According to rSCAN, Sr3SSe2 (P-3m1) has an atomic volume of 29.7 Å³ per atom.

At the PET-MAD-S 1.6 (machine-learned potential) level, Zn2CaSi2 (I4/mmm) shows an atomic volume of 17.8 Å³ per atom.

At the SG4 level, NbHf3C2N2 (P-6m2) shows an atomic volume of 11.5 Å³ per atom.

According to r²SCAN, Ga2HfLa (Cmmm) has an atomic volume of 22.1 Å³ per atom.

At the r²SCAN level, Zr2N2Se (P-3m1) shows an atomic volume of 15.4 Å³ per atom.

At the PET-OMat-S+D3(BJ) (machine-learned potential) level, 1T-HfS2 (+0.5% biaxial strain in the (0001) plane) shows an atomic volume of 21.7 Å³ per atom.

At the HSE06 level, Cu2CdGeSSe3 (Cm) (at 4 GPa) shows an atomic volume of 21.3 Å³ per atom.

According to optPBE-vdW, Be2CsCl5 (C2) has an atomic volume of 25.3 Å³ per atom.

According to HSE06, ordered Cd0.5Hg0.5Se0.5Te0.5 (R3m) has an atomic volume of 32.2 Å³ per atom.

At the PET-OMAD-S (machine-learned potential) level, TaAlGe (P4/nmm) shows an atomic volume of 17.3 Å³ per atom.

In the lab, HgO (Imm2) shows a volume of 16.13 Å³/atom (diffraction). At the vdW-DF2 level, HgO (R3m) (remark: doubtful: it relaxed to a cell whose proportions differ from the given one's by over 8%) shows an atomic volume of 19.9 Å³ per atom.

According to r²SCAN, Cs2N3I (P4/mbm) has an atomic volume of 30.5 Å³ per atom.

At the r²SCAN level, SnCd4SSe4 (R3m) shows an atomic volume of 23.2 Å³ per atom.

At the HSE06 level, Zn3S2Te (Imm2) shows an atomic volume of 22.7 Å³ per atom.

At the PBEsol level, ordered Hf0.25Zr0.25Ti0.5N (Cmmm) shows an atomic volume of 10.6 Å³ per atom.

At the HSE06+D3(BJ) level, delta-Sb2Te (+1.6% uniaxial strain along [1-100]) shows an atomic volume of 29.7 Å³ per atom.